Computed values

compound; symmetry; system; functional; result; measured
BiNiSe; #198; (100)-oriented surface, no spin; RPBE; E_surf 0.29 J m⁻²; -
InAsS4; #82; -; a fit to the RPA's screening (on r²SCAN's bands); inverse screening length μ 1.21 Å⁻¹; -
MgTa2Ru3; #164; -; r2SCAN; formation energy per atom -0.52 eV per atom; -
Cs2NaGdI6; Fm-3m; -; HSE06; calculated minimum vertical gap between the valence and conduction bands 3.98 eV; -
S12A7; #1; V_Sr× center, Sr-rich; r2SCAN; defect formation energy 6.43 eV; -
Mn2Ga5; #127; (310)-oriented surface; r2SCAN; E_surf 0.99 J m⁻²; -
CuGaTeSe; I212121; -; HSE06; calculated E_gap 1.23 eV; CuGaTeSe (I-42d): band gap = 1.4 eV (film, optical transmittance and reflectance)
TiMn15Ni16; Fm-3m; -; r2SCAN; "largest atomic magnetic moment 3.82 Bohr magnetons; net magnetization 2.13 T; magnitude of the spin polarization at the Fermi level 37 %; min(E_non-FM) − EFM 22 meV per magnetic atom"; -
ThPd2Si2; I4/mmm; -; r2SCAN; net magnetic moment μ 0.00 μ_B/atom; -
NiPdGe; #129; (001)-oriented surface, no spin; r2SCAN; E_surf 1.18 J m⁻²; -
rubidium fluorosilicate; #225; -; r²SCAN+rVV10; bulk modulus 26 GPa; -
wurtz-stannite Cu2MgSiS4; -; -; r²SCAN+rVV10; formation energy per atom -0.85 eV per atom; -
AuO; #12; -; r²SCAN+rVV10; calculated E_gap 0.15 eV; -
AgCdAlS3; #8; -; r²SCAN+rVV10; formation energy per atom -0.83 eV per atom; -
aluminum nitride; #216; (110)-oriented surface; the study of adsorption in HSE06+D4 (starting from r²SCAN's structures); adsorption energy ΔE_H calculated with HSE06+D4 0.35 eV; -
tetragonal La2CoO4; #139; V_O× center; r2SCAN; total magnetic moment change ΔM upon vacancy formation 0.00 Bohr magnetons; -